Calculations on Ga3AlPAs3 (R3m) (at 2 GPa) with PBEsol yield a volume of 21 Å³/atom.

With r²SCAN+rVV10, we obtain for CsNaMnTe2 (I-4m2, tetragonal) a volume of 35 Å³/atom.

Calculations on CoPdNi2 (P4/mmm) with HSE06 (remark: doubtful: it relaxed to a cell whose proportions differ from the given one's by over 8%) yield a volume of 13 Å³/atom.

Calculations on ordered In0.75Al0.25N (P-43m, cubic) ((001) in-plane biaxial strain of -1%) with GFN1-xTB (tight binding) yield a volume of 16 Å³/atom.

With PBEsol, we obtain for Pd2RhAl3 (P-3m1, trigonal) a volume of 14 Å³/atom.

Calculations on WNi2 (Immm, orthorhombic) with LDA yield a volume of 12 Å³/atom.

With GFN1-xTB (tight binding), we obtain for Ga2Al2PAs3 (Fmm2, orthorhombic) a volume of 22 Å³/atom.

With GFN1-xTB (tight binding), we obtain for GaAl4As4Sb (I-4m2, tetragonal) a volume of 23 Å³/atom.

Calculations on Sc2InAuO6 (P-1, triclinic) with r2SCAN yield a volume of 12 Å³/atom.

Calculations on Mg2Cu3S4Te (R3m, rhombohedral) (+1.5% uniaxial strain parallel to [0001]) with HSE06 yield a volume of 21 Å³/atom.

Calculations on ordered ZnS0.6Se0.4 (C2, monoclinic) with r2SCAN yield a volume of 21 Å³/atom.

In experiments on CdS (F-43m), the volume is 24.81 Å³/atom (diffraction). With r²SCAN+rVV10, we obtain for zinc-blende CdS a volume of 25 Å³/atom.

With revTPSS, we obtain for Co3Ni (Pm-3m, cubic) (under an applied pressure of 4.5 GPa) a volume of 10 Å³/atom.

Calculations on Cu2ZnGeTe4 (I-42m, tetragonal) with rev-vdW-DF2 yield a volume of 28 Å³/atom.

In the lab, unstrained HgSe (F-43m) shows a volume of 28.15 Å³/atom (diffraction). With PBEsol, we obtain for zinc-blende HgSe ((110) in-plane biaxial strain of +1%) a volume of 29 Å³/atom.

With MACE-MPA-0 (machine-learned potential), we obtain for GeSi2 (P-3m1, trigonal) ((0001) in-plane biaxial strain of -0.5%) a volume of 21 Å³/atom.

Calculations on C5Sn3 (R3m) with HSE06 yield a volume of 14 Å³/atom.

Calculations on BaMgCu (P4/nmm, tetragonal) with r²SCAN+rVV10+SOC yield a volume of 29 Å³/atom.

With r2SCAN, we obtain for TaTi2W3C3 (P3m1, trigonal) a volume of 13 Å³/atom.

With PBEsol, we obtain for MgCuLa (P-62m, hexagonal) a volume of 24 Å³/atom.

With r2SCAN, we obtain for La2Au4Zn3Cd (C222) a volume of 21 Å³/atom.

Calculations on Mg5CdS6 (Cm) with r2SCAN yield a volume of 23 Å³/atom.

Calculations on Tl2ZrF6 (P-3m1) with SOGGA yield a volume of 17 Å³/atom.

Calculations on HgMg3STe3 (P3m1, trigonal) with LDA yield a volume of 30 Å³/atom.